First-principles data

When trigonal PbCdSe₂ (P3m1, No. 156) is calculated with r2SCAN+rVV10, the formation energy from the elements is -0.67 eV per atom. When monoclinic GaRuO₄ (P2/c, No. 13) is calculated with r²SCAN, the formation energy from the elements is -1.45 eV per atom. When orthorhombic Cs₂Rb₂BiH (Cmc2₁, No. 36) is calculated with r2SCAN+rVV10, the formation energy from the elements is -0.43 eV per atom. When monoclinic Sc₂Zr₂NiC₅ (Cm, No. 8) is calculated with r²SCAN, the formation energy from the elements is -0.62 eV per atom. We ran r2SCAN+rVV10 on CuAl2-type Zr₂Ni and found that its formation energy from the elements is -0.30 eV per atom. In the lab, it shows a formation enthalpy of -93.61 kJ/mol (298 K, direct synthesis calorimetry). When rhombohedral Li₄ScMgBi₃ (R3m, No. 160) is calculated with r2SCAN+rVV10, the formation energy from the elements is -0.62 eV per atom. When cubic Fe₃As (Pm-3m, No. 221) is calculated with GGA-PBE, the formation energy from the elements is 0.01 eV per atom. We ran r2SCANh on beta-BaZn₂As₂ (I4/mmm, No. 139) and found that its formation energy from the elements is -0.85 eV per atom. When NaFe3O5 (Pnnm) is calculated with r2SCAN+U, the formation energy from the elements is -1.73 eV per atom. When tetragonal CsNaMn₄P₄ (P4/mmm, No. 123) is calculated with r²SCAN, the formation energy from the elements is -0.67 eV per atom. We ran GGA-PBE on tetragonal MgV₂O₆ (I4/mmm, No. 139) and found that its formation energy from the elements is -2.48 eV per atom. In the lab, MgV2O6 (C2/m) shows a formation enthalpy of -2200 kJ/mol, or -2.534 eV/atom (298 K, Kubaschewski's thermochemical tables). When ScCuSn (F-43m) is calculated with GGA-PBE, the formation energy from the elements is -0.55 eV per atom. We ran r²SCAN on orthorhombic Sc₃CoC₄ (Immm, No. 71) and found that its formation energy from the elements is -0.54 eV per atom. We ran r²SCAN on orthorhombic Rb₂MgPb (Cmcm, No. 63) and found that its formation energy from the elements is -0.23 eV per atom. We ran GGA-PBE on orthorhombic CsKSe (Imma, No. 74) and found that its formation energy from the elements is -0.99 eV per atom. We ran r2SCAN+U on tetragonal RbNaMnI₄ (I-4, No. 82) and found that its formation energy from the elements is -1.27 eV per atom. We ran GGA-PBE on tetragonal LaRhSi (P4/nmm, No. 129) and found that its formation energy from the elements is -0.94 eV per atom. We ran r2SCAN+U on tetragonal RbFeCl₄ (I4₁/a, No. 88) and found that its formation energy from the elements is -1.51 eV per atom. We ran r²SCAN on tetragonal Ni₄BeAs (P4/nmm, No. 129) and found that its formation energy from the elements is -0.21 eV per atom. We ran r2SCAN+rVV10 on monoclinic LiBaVO₄ (Cc, No. 9) and found that its formation energy from the elements is -2.92 eV per atom. When cubic Cs₂TlLuF₆ (Fm-3m, No. 225) is calculated with r2SCAN+rVV10, the formation energy from the elements is -3.36 eV per atom. When rhombohedral Al₃O₃N (R-3m, No. 166) is calculated with r²SCAN, the formation energy from the elements is -2.77 eV per atom. When CsAgHgTe2 (Pnma) (no spin) is calculated with r2SCAN+rVV10, the formation energy from the elements is -0.57 eV per atom. We ran r²SCAN on tetragonal Na₂MnSe₄ (I-42d, No. 122) and found that its formation energy from the elements is -0.80 eV per atom.